| crystal | symmetry | case | theory | remark | result | lab value |
|---|---|---|---|---|---|---|
| Nb2Ru7 intermetallic | C2/m | - | r²SCAN | - | N(E) within ~0.2 eV of EF 1.134 states/eV per atom | - |
| yttrium iron iridium silicide YFeIrSi2 | I-4m2 | - | PBEsol | without LO-TO splitting | top zone-centre optical mode 443 cm^-1 | - |
| lanthanum scandium aluminum oxide LaScAl2O6 | P-3m1 | +0.5% uniaxial strain along [11-20] | PBE0 | - | theoretical min. direct gap 6.075 eV; median energy of optical transitions 11.88 eV | - |
| MgZn2O3 | P3m1 | - | HSE06@PBE | - | theoretical min. direct gap 3.060 eV | MgZn2O3 (alloy, P63mc): band gap = 3.99 eV (film, optical transmission) |
| As1 Ga4 N2 P1 | Cm | - | LDA | doubtful: it includes the strain energy of another functional's geometry | E_f -0.21 eV atom⁻¹ | - |
| ordered Sn0.5Ge0.5Se0.5Te0.5 | Pm | +3% biaxial strain in the (001) plane, other dimensions held | r2SCAN+rVV10 | - | E_strained − E_unstrained 10.78 meV atom⁻¹; avg. in-plane stress (+ = tension) 2.014 GPa | - |
| wurtzite CdSe | P63mc | - | HSE06 | - | theoretical energy band gap 1.54 eV | band gap = 1.7 eV (300 K) |
| titanium germanide TiGe2 | P6222 | - | LDA | - | N(E) within ~0.2 eV of EF 0.474 states/eV per atom | - |